We ran rSCAN on Na₂GeS₃ (No. 36) (fixed Ag₂GeS₃ cell) and found that its calculated minimum vertical band gap is 2.646 eV.
We ran HSE06 on Ga2TeSe (P-6m2) and found that its calculated minimum vertical band gap is 0.887 eV. Measurements on GaTe0.5Se0.5 (alloy, monoclinic, C2/m) find a band gap of 1.8 eV (nanostructure, photoluminescence).
We ran GLLB-SC on Mg₃B₂O₆ (No. 58) ((010) in-plane biaxial strain of +1.5%) and found that its calculated minimum vertical band gap is 9.347 eV.
When TiZrPb₂O₆ (No. 25) is calculated with PBE0, the calculated minimum vertical band gap is 4.426 eV.
When Sc₃GaO₆ (No. 146) is calculated with r²SCAN, the calculated minimum vertical band gap is 4.969 eV.
We ran r2SCAN+rVV10 on ordered W₀.₂₅Mo₀.₇₅S₂ (No. 44) ((010) in-plane biaxial strain of +3%) and found that its calculated minimum vertical band gap is 1.173 eV.
When Sn₂LaKO₆ (No. 123) (under 2.5 GPa) is calculated with WC, the calculated minimum vertical band gap is 1.580 eV.
When 4H-GeC ((0001) in-plane biaxial strain of +1%) is calculated with GW (G0W0@PBE), the calculated minimum vertical band gap is 3.785 eV.
When Al₃Ga₂InP₆ (No. 6) is calculated with HSE06@PBE, the calculated minimum vertical band gap is 2.204 eV.
We ran PBE0@PBE on CdCl2 (P-4m2) and found that its calculated minimum vertical band gap is 5.014 eV. In the lab, CdCl2 (R-3m) shows a band gap of 6.4 eV (single crystal, near-normal-incidence reflectance).
When InAl₅AsSb₅ (No. 8) (fixed InGa₅AsSb₅ cell) is calculated with PBE, the calculated minimum vertical band gap is 0.506 eV.
We ran PBE on NbTaLi₂O₆ (No. 5) ((001) in-plane biaxial strain of +0.75%) and found that its calculated minimum vertical band gap is 3.897 eV.